Simulation summary

InLaNi4 (F-43m) by PBEsol => incompressibility 137 GPa
Be2CdHgS4 (I-4) by GLLB-SC => direction-averaged hole mass m_h (harmonic mean) 0.663 m₀
Al5As3InSb3 (P3m1) by r²SCAN => lowest ω_opt(Γ) (< 0 if imaginary) 34.70 cm⁻¹, isotropic average of the lattice thermal conductivity tensor at 300 K 25.27 W m⁻¹ K⁻¹, lattice contribution to the thermal conductivity normal to the c axis at 300 K 30.26 W m⁻¹ K⁻¹, mean κ_lat of the monoisotopic crystal at T = 300 K 25.68 W m⁻¹ K⁻¹
Al2OSc6 (Fm-3m) by HSE06 => mean atomic volume 19.2 Å³/atom
IrNaTe2 (P63/mmc), biaxial ε_∥ = +0.75%, (0001) plane by r²SCAN => computed lowest direct bandgap 0.889 eV
CdHgSeTe (I212121) by r²SCAN => mean atomic volume 32.3 Å³/atom
AgSn2 (R-3m) by PBEsol => lowest ω_opt(Γ) (< 0 if imaginary) 87.53 cm⁻¹
Al2O6Zn3 (R3m) by r²SCAN => lowest ω_opt(Γ) (< 0 if imaginary) 60.83 cm⁻¹, isotropic average of the lattice thermal conductivity tensor at 300 K 13.13 W m⁻¹ K⁻¹, lattice contribution to the thermal conductivity normal to the c axis at 300 K 15.87 W m⁻¹ K⁻¹, lattice thermal conductivity in the c direction at 300 K 7.659 W m⁻¹ K⁻¹, mean κ_lat of the monoisotopic crystal at T = 300 K 13.73 W m⁻¹ K⁻¹
Co2SiSn2 (P-3m1) by LDA => N(E) within ~0.2 eV of E_F 0.600 states/eV per atom
Au3CuHf2 (P4mm) by PBEsol => incompressibility 169 GPa
Al2Se3 (aluminium selenide) (Cc), biaxial ε_∥ = +1%, (001) plane by HSE06 => mean atomic volume 25.9 Å³/atom; vs experiment: unstrained Al2Se3 (Cc): volume = 24.63 Å³/atom (diffraction)
Mo2Au (Fmmm) by MN15-L => N(E) within ~0.4 eV of E_F 0.729 states/eV per atom